We ran r2SCAN, from the optical spectrum on AsSc₂Te (R3̄m, no. 166) and found that its ħω_p (Drude) is 3.74 eV.
When lanthanum hafnium oxide (La₆HfO₁₂) (R3̄, no. 148) is calculated with r2SCAN, the magnetic moment is 0.11 μ_B/atom.
We ran r2SCAN+rVV10 on AgIn₂PS₂ (I4̄m2, no. 119) and found that its calculated density is 4.85 g cm⁻³, its decomposition energy (negative if stable) is 44 meV/atom and its cohesive energy E_c is 3.50 eV atom⁻¹.
When terbium rhodium germanide (Tb₂Rh₂Ge) (C2/c, no. 15) is calculated with r2SCAN, the electrical resistivity of a square nanowire 8 nm wide at 300 K (r2SCAN, with any SOC correction) is 83.2 μΩ cm, the electron transport relaxation time τ_tr at 300 K (Drude model, r2SCAN, incl. any SOC correction) is 5.4 fs, the phonon-limited resistivity at 77 K from the Ziman formula (r2SCAN, including any spin-orbit correction) is 20.05 μΩ cm, the unscreened plasma frequency (r2SCAN, spin-orbit corrected where applicable) is 3.02 eV, the phonon-limited TCR at 300 K (r2SCAN, including any SOC correction) is 0.346 % per K and the ratio of the resistivity along the least conductive direction to that along the most conductive is 2.63.
We ran r2SCAN on CuGaSeS (I212121) and found that its calculated density is 5.04 g cm⁻³, its decomposition energy (negative if stable) is 8 meV/atom and its cohesive energy E_c is 3.69 eV atom⁻¹.
When bismuth titanium oxide (Bi₁₂TiO₂₀) (I23, no. 197) (gap: HSE06, wavelength: 633, thickness: 500) is calculated with r2SCAN with spin-orbit coupling, by independent particles and with the shift to HSE06's gap, at 633 nm, the real part of the refractive index at 633 nm including spin-orbit effects (provided the direct gap exceeds the photon energy) is 2.485 and the birefringence at 633 nm (if below the direct band gap, with SOC) is 0.000.
When Ba2S3 (P21/c) is calculated with r2SCAN, the compression modulus is 34 GPa.
When strontium copper silicide (SrCu₄Si₂) (Cmmm, no. 65) is calculated with r2SCAN, the magnetic moment is 0.00 μ_B/atom.
When As₃In₄P (P4̄3m, no. 215) is calculated with r2SCAN+rVV10, the calculated density is 5.41 g cm⁻³, the decomposition energy (negative if stable) is 3 meV/atom and the cohesive energy E_c is 3.27 eV atom⁻¹.
When yttrium copper iodide (Y₄CuI₅) (C2/m, no. 12) is calculated with r2SCAN (remark: without scattering by electrons; metallic, and in good metals electrons carry most of the heat; the lattice part leaves out scattering by electrons, so may be too high), the phononic thermal conductivity κ_ph parallel to the crystallographic a axis at 300 K from the BTE at the r2SCAN level is 0.76 W/mK, the b-axis κ_l at T = 300 K obtained by solving the BTE with the r²SCAN functional is 1.97 W/mK, the c-axis phonon thermal conductivity κ_ph at T = 300 K (Boltzmann transport equation, r²SCAN meta-GGA) is 0.61 W/mK, the direction-averaged phonon thermal conductivity of the isotopically pure crystal at 300 K from the Boltzmann transport equation with r2SCAN is 1.11 W/mK and the r2SCAN Boltzmann-transport lattice thermal conductivity κ_l along the best-conducting direction at 300 K is 1.97 W/mK.
Experiment gives Mn2AlB2 (Cmmm) a shear modulus of 102 GPa (with 9 to 12 vol% of impurity phases, at 300 K, by resonant ultrasound spectroscopy, on a polycrystal) and a Young's modulus of 243 GPa (with 9 to 12 vol% of impurity phases, at 300 K, by resonant ultrasound spectroscopy, on a polycrystal). We ran r2SCAN on MAB phase manganese aluminium boride (Cmmm, no. 65) and found that its shear modulus is 140 GPa and its modulus of elasticity is 314 GPa.
When the (010) surface of osarsite (OsAsS) (P21/c) is calculated with r2SCAN+rVV10, the ionization potential is 5.14 eV.
We ran HSE06 on BaMgO₈Si₂Sr₂ (P3̄m1, no. 164) and found that its volume is 13.1 Å³ per atom.
When a (112̄)-oriented CaEuNbO₆Tb surface (P1̄, no. 2) is calculated with r2SCAN, the surface energy is 1.16 J/m^2.
We ran r2SCAN on bismuth vanadium oxide (Bi₆VO₁₂) (R3̄, no. 148) and found that its formation energy per atom is -1.43 eV atom⁻¹.
When CdZnSn2As4 (I-4) is calculated with r2SCAN+rVV10, the r2SCAN Boltzmann-transport lattice thermal conductivity κ_l along the best-conducting direction at 300 K is 10.17 W/mK and the Δκ_L/κ_L from natural to isotopically pure composition (r2SCAN+vdW, 300 K) is 1.55 %.
We ran r2SCAN on the Ag-Cd-In compound Ag₂CdIn (Pmm2, no. 25) and found that its average interband ε_2 from 800 to 2500 nm is 29.3, its ⟨σ_abs⟩/V over the 700–1350 nm band for a small sphere in H₂O is 3.0 μm² per μm³ and its ⟨σ_abs⟩/V over the 400–700 nm band for a small sphere in H₂O is 10.9 μm² per μm³.
We ran DD-r2SCANH with spin-orbit coupling on HfGeO₄ (hafnium germanate) (I4₁/amd, no. 141) and found that its computed band gap is 7.45 eV.
We ran phonons alone in r2SCAN, at 300 K on GeOTi₃ (Cmcm, no. 63) and found that its electron mean free path λ at 300 K (r2SCAN, with any SOC correction) is 4.7 nm and its intrinsic (phonon-limited) resistivity ρ at 300 K is 47.33 μΩ cm.
When calcium vanadium oxide (Ca₂VO₃) (Immm, no. 71) is calculated with r2SCAN+U, the calculated density is 4.01 g cm⁻³ and the decomposition energy (negative if stable) is 42 meV/atom.
We ran r2SCAN on O₁₆P₃VZn₆ (P1, no. 1) and found that its r2SCAN Boltzmann-transport lattice thermal conductivity κ_l along the best-conducting direction at 300 K is 2.61 W/mK.
We ran Boltzmann equation in r2SCAN on sodium gadolinium titanium oxide (NaGdTi₂O₆) (Pmn2₁, no. 31) (remark: without scattering by spins) and found that its κ_ph anisotropy ratio (max/min, 300 K, r2SCAN-BTE) is 1.34, its smallest principal value of the lattice thermal conductivity tensor at 300 K calculated with the r²SCAN functional is 2.99 W/mK and its BTE-calculated mean phonon thermal conductivity κ_ph at 300 K using the r²SCAN functional is 3.41 W/mK.
We ran r2SCAN on Cs2S3 (Cmc21) and found that its ε_elec from r2SCAN is 3.70.
When sodium thallium oxide (NaTlO₂) (R3̄m, no. 166) is calculated with G₀W₀@r2SCAN, the offset of the lowest direct bandgap above the fundamental bandgap in one-shot GW before excitonic corrections is 0.11 eV.
We ran r2SCAN+D4 on the (100) surface of TiS3 (P21/m) and found that its surface energy is 0.30 J/m^2.
When magnesium vanadium oxide (Mg₂VO₃) (P3̄m1, no. 164) is calculated with r2SCAN (remark: without LO-TO splitting), the highest phonon wavenumber at q = 0 (without LO–TO splitting) is 654 1/cm.
We ran r2SCAN+rVV10 on Ba2Sb (Fm-3m) and found that its computed band gap is 0.00 eV.
We ran r2SCAN on O₂₆Si₄Sr₃Ta₆ (P6̄2m, no. 189) and found that its magnetic moment is 0.00 μ_B/atom.
When In₂PSb (I4̄2d, no. 122) is calculated with r2SCAN+rVV10, the formation energy per atom is -0.26 eV atom⁻¹.
We ran r2SCAN+rVV10 on the Ca-Au compound CaAu (Cmcm, no. 63) and found that its width of the spectral range with hyperbolic behavior is 0.00 eV, its C*_ab is 15, its L* is 74, its a* is 13, its color coordinate b* is 7 and its minimum principal-axis plasma energy ħω_p,min is 4.12 eV.
We ran Boltzmann equation in r2SCAN+U on MgV2O5 (Cmcm) (remark: without scattering by spins) and found that its r2SCAN+U Boltzmann-transport phonon thermal conductivity anisotropy factor (highest/lowest direction) at T = 300 K is 1.50, its lattice thermal conductivity along the least conductive direction at 300 K (BTE, r2SCAN+U) is 4.82 W/mK and its r2SCAN+U direction-averaged lattice thermal conductivity κ_L at 300 K is 6.32 W/mK.
When tin telluride (Sn₂Te₃) (Pnma, no. 62) (temperature: 300) is calculated with HSE06+D3 (remark: without scattering by electrons), the largest principal value of the lattice thermal conductivity tensor at 300 K (HSE06, phonon BTE) is 1.66 W/mK, the isotopically pure mean κ_L at 300 K (HSE06, BTE) is 0.83 W/mK, the κ_L along a at 300 K (HSE06, BTE) is 0.46 W/mK, the lattice contribution to the thermal conductivity along b at 300 K (Boltzmann transport, HSE06 hybrid functional) is 1.66 W/mK and the lattice thermal conductivity along the c axis at 300 K (BTE, HSE06) is 0.36 W/mK.